First-principles data

As measured, Fe2S3O12 (monoclinic, P21/c) has an ordered moment of 4.52 μB (for Fe, neutron diffraction). With PBE, we obtain for Fe2S3O12 (space group R-3) a largest spin moment on one atom of 3.975 μB. Calculations on AgCoGaF6 (space group P321, #150) with PBE+U yield a largest spin moment on one atom of 2.810 μB. With SCAN, we obtain for Gd2SiWO8 (space group I-4, #82) a largest spin moment on one atom of 6.831 μB. Calculations on CsBaFeO3 (space group Cmce, #64) with PBE+U yield a largest spin moment on one atom of 4.110 μB. Calculations on HfV3O8 (space group Pmmm, #47) (+4.5% biaxial strain in the (001) plane) with BLYP yield a largest spin moment on one atom of 1.166 μB. Calculations on CaFe3Ru4O12 (space group Im-3, #204) with PBE+U yield a largest spin moment on one atom of 3.620 μB. Calculations on CsNa7Ni2O6 (space group C2/m) with PBE+U yield a largest spin moment on one atom of 1.630 μB. Calculations on vanadium(IV) selenide (space group P-3m1, #164) with HSE06 (remark: not the ground state) yield a largest spin moment on one atom of 1.385 μB. Experimentally, FeBO3 (R-3c) has an ordered moment of 4.7 μB (for Fe, 77 K). With r2SCAN, we obtain for calcite-type iron(III) borate (remark: not the ground state) a largest spin moment on one atom of 4.212 μB. Experiment gives InCrO3 (Pnma) an ordered moment of 2.5 μB (for Cr, at 1.5 K, by neutron diffraction, on a polycrystal). With PBE+U, we obtain for InCrO3 (space group R3c, #161) a largest spin moment on one atom of 2.996 μB. Calculations on Ni20B6Sn3 (space group Fm-3m) (-1.5% uniaxial strain along [111]) with r2SCAN yield a largest spin moment on one atom of 0.060 μB, an energy relative to the unstrained cell of 1.836 meV/atom and a uniaxial stress, positive in tension of -3.836 GPa. Calculations on VNbO4 (space group Cmmm, #65) (spins alternating (001) planes) with r2SCAN yield a largest spin moment on one atom of 1.290 μB. Calculations on CdMn2SnO6 (space group P-3m1, #164) with PBEsol yield a largest spin moment on one atom of 2.877 μB. Calculations on Ba2CoTl2O6 (space group Cm, #8) with r2SCAN yield a largest spin moment on one atom of 2.510 μB. With PBE, we obtain for CrAsP3 (space group C2/c, #15) a largest spin moment on one atom of 0.030 μB. With PBE, we obtain for LaNdO3 (space group P3m1, #156) (+1% biaxial strain in the (0001) plane) a largest spin moment on one atom of 2.800 μB, an energy relative to the unstrained cell of 2.041 meV/atom and a mean in-plane stress, positive in tension of 2.177 GPa.